Calculations on GdNi (space group Cmcm) with AM05 yield a spin magnetic moment of Gd of 6.95 μB and a spin magnetic moment of Ni of 0.03 μB. Measurements on GdNi (Cmcm) find an ordered moment of 0.12 μB (for Ni, roughly, spin and orbital parts together, opposite to the Gd moments, at 25 K, by x-ray magnetic circular dichroism, on a polycrystal).
Calculations on 2-manganese tetraphosphide (space group P1̄) with vdW-DF-cx yield an atomic volume of 14 Å3/atom. As measured, it has a volume of 14.61 Å³/atom (diffraction).
Calculations on monoclinic dicopper tin trisulfide with HSEsol yield a calculated energy gap of 0.7 eV.
Calculations on CdI2-type TiCl2 (space group P-3m1) with vdW-DF3-opt2 yield a formation energy per atom of -1.7 eV per atom. Experimentally, it has a formation enthalpy of -513.8 kJ/mol, or -1.775 eV/atom (298 K).